Simulation summary

PET-MAD-S 1.6 (machine-learned potential) predicts that Fr₂LuAgI₅Br (I4mm, tetragonal) has a volume of 42.3 Å³ per atom.

MACE-MPA-0 (machine-learned potential) gives Sc₂O₂Te (P-3m1, trigonal) a volume of 16.1 Å³ per atom.

LDA gives TiNb3C2 (P3m1) a volume of 13.3 Å³ per atom.

optB88-vdW predicts that intermetallic LiZrPtGa (F-43m, cubic) (+1.5% biaxial strain in the (001) plane) has a volume of 16.1 Å³ per atom.

PBEsol gives GaAl₂Sb₃ (gallium aluminum antimonide) (P3m1, trigonal) (at 6 GPa) a volume of 26.5 Å³ per atom.

r2SCAN+D3(BJ)-ATM predicts that In₄GaP₄As (I-4m2, tetragonal) (at 0.5 GPa) has a volume of 24.7 Å³ per atom.

PBEsol gives intermetallic MgAg₂Cu (I4/mmm, tetragonal) (-1.2% biaxial strain in the (110) plane) a volume of 15.4 Å³ per atom.

PET-OMat-S (machine-learned potential) predicts that MgMn₂P₂ (magnesium manganese phosphide) (P-3m1, trigonal) has a volume of 15.4 Å³ per atom.

HSE06 predicts that SrAgSi3 (I4mm) (+1.2% biaxial strain in the (110) plane) has a volume of 20.0 Å³ per atom.

vdW-DF gives NaAlSi (sodium aluminum silicide) (P6₃/mmc, hexagonal) a volume of 24.5 Å³ per atom. Experimentally, NaAlSi (P4/nmm) has a volume of 21.03 Å³/atom (diffraction).

MS2 gives BeAl2SiN4 (I-42m) a volume of 9.4 Å³ per atom.

r2SCAN-L gives Ga₄AlInAs₂Sb₄ (C2, monoclinic) a volume of 27.9 Å³ per atom.

PBEsol predicts that intermetallic YScCu₂ (P4/mmm, tetragonal) has a volume of 18.3 Å³ per atom.

PET-OMAD-S (machine-learned potential) gives MgPtAgIn (F-43m) a volume of 17.2 Å³ per atom.

PBEsol predicts that hexagonal InFeO₃ (at 6 GPa) (remark: not the ground state; doubtful) has a volume of 10.8 Å³ per atom. In experiments on InFeO3 (P63/mmc) at ambient pressure, the volume is 11.67 Å³/atom (296 K, diffraction).

HISS gives Sc4Mo2AsTe (Cmmm) a volume of 21.2 Å³ per atom.

PET-OMat-S (machine-learned potential) gives Na2MnSnS4 (I-4) (+2% biaxial strain in the (001) plane) a volume of 26.0 Å³ per atom.

HSE06 predicts that intermetallic W₂RhCu (I4/mmm, tetragonal) has a volume of 14.2 Å³ per atom.

mBEEF gives TiHfNbC₃ (titanium hafnium niobium carbide) (Imm2, orthorhombic) a volume of 11.1 Å³ per atom.

PET-OMat-S (machine-learned potential) gives Ba₂WMoO₈ (barium tungsten molybdenum oxide) (I-4, tetragonal) a volume of 17.6 Å³ per atom.

LDA gives NaLiH₄O₂BrI (Pm, monoclinic) (at 2 GPa) a volume of 13.4 Å³ per atom.

r2SCAN0 predicts that Ca₄BiTeSBr (I-4m2, tetragonal) has a volume of 29.9 Å³ per atom.

MACE-MPA-0 (machine-learned potential) predicts that LuScTa₂O₈ (lutetium scandium tantalum oxide) (I-4m2, tetragonal) has a volume of 13.9 Å³ per atom.

HSE06 gives MgCd₂HgTe₄ (magnesium cadmium mercury telluride) (P-42m, tetragonal) a volume of 34.9 Å³ per atom.